DFT results

AlGaP2 in P-4m2, -2.25% uniaxial strain along [110], other dimensions held
functional: DFT-LDA
minimum optical phonon frequency ω_min at the Γ point (imaginary modes negative): 111.1 1/cm

α-silicon nitride in P31c, -1.5% uniaxial strain along [11-20], other dimensions held
functional: DFT (PBEsol)
average nearest-neighbor distance: 1.724 Å
minimum first-shell distance around N: 1.718 Å
maximum distance from N to its first-shell neighbors: 1.748 Å

WS2 (tungsten disulphide), two-dimensional structure
functional: HSE06 hybrid DFT
calculated band gap: 2.46 eV

NbO2 (niobium dioxide) in I41/amd, -3% biaxial strain in the (001) plane
functional: r2SCAN meta-GGA
density of electronic states g(E) within roughly 0.2 eV on either side of the Fermi level: 0.192 states/eV per atom

NbCu in P63/mmc
functional: DFT (PBEsol)
enthalpy of formation: 0.58 eV/atom

rock-salt tantalum monocarbide in Fm-3m
functional: PET-OMat-S (machine-learned potential)
cell volume per atom: 11.2 Å3/atom
experiment: volume = 11.04 Å³/atom (diffraction)

Pb3Al in P-6m2
functional: DFT-LDA
density of electronic states g(E) within roughly 0.2 eV on either side of the Fermi level: 0.586 states/eV per atom
avg. Fermi velocity vF: 9.312 10⁵ m/s

AgBiO2 in C2/c, on the lattice of KBiO2
functional: HSE06@PBE
calculated band gap: 2.20 eV

WTiS3Te in P3m1
functional: MS2
remark: doubtful: it includes the strain energy of another functional's geometry
enthalpy of formation: -0.74 eV/atom

SrCaPbTiO6 in I-4, -0.75% biaxial strain in the (001) plane
functional: HSE06 hybrid DFT
calculated smallest direct gap: 3.215 eV

Rb2K2V2O5 in P21/c
functional: r2SCAN meta-GGA
largest on-site spin moment: 1.780 μB

PtPdSi2 in Pmn21, -3% biaxial strain in the (001) plane
functional: DFT-LDA
maximum distance from Pd to its first-shell neighbors: 2.894 Å
strain component in the direction normal to (001): 3.230 %

InGaAl2Sb4 in Pmm2, at 3 GPa
functional: DFT (PBEsol)
orientationally averaged effective hole mass (harmonic average): 0.125 m₀

BaNi2AsSb in I4mm, +4.5% uniaxial strain along [001]
functional: DFT (PBEsol)
mean transverse strain ε_trans: -1.381 %

HfTi4NbC6 in P3m1
functional: optB88-vdW
calculated band gap: 0.00 eV

AuCuSn2 in P-3m1, -1.5% uniaxial strain along [1-100]
functional: PET-MAD-S 1.6 (machine-learned potential)
E_strained − E_unstrained: 0.946 meV/atom
σ (uniaxial, tension positive): -0.908 GPa

SrTiO2Se in Pmm2
functional: DFT-LDA
orientationally averaged effective hole mass (harmonic average): 0.308 m₀

YInO3 (yttrium indium oxide) in R32
functional: r2SCAN+D3(BJ)
K0: 164 GPa

Al2NP in P-4m2
functional: RPBE
cell volume per atom: 15.4 Å3/atom

InAl2As3 in Cm
functional: MACE-MPA-0 (machine-learned potential)
enthalpy of formation: -0.39 eV/atom

CoNiSi4 in R-3m, -1.6% uniaxial strain along [0001]
functional: PET-MAD-S 1.6 (machine-learned potential)
E_strained − E_unstrained: 2.781 meV/atom
σ (uniaxial, tension positive): -4.419 GPa

Ni2GeSi in Pmm2
functional: DFT (PBEsol)
unit cell dimension a: 3.072 Å
lattice parameter b: 3.309 Å
c-axis length: 14.24 Å
ρ_calc: 7.504 g/cc
average nearest-neighbor distance: 2.324 Å
minimum first-shell distance around Ge: 2.371 Å

Zn2SnGeO6 in R3, -2.4% biaxial strain in the (0001) plane
functional: DFT-LDA
strain component in the direction normal to (0001): 2.237 %

MoSSe in P-6m2, at 2 GPa
functional: PBE+D3(BJ)
relative volume change: -3.352 %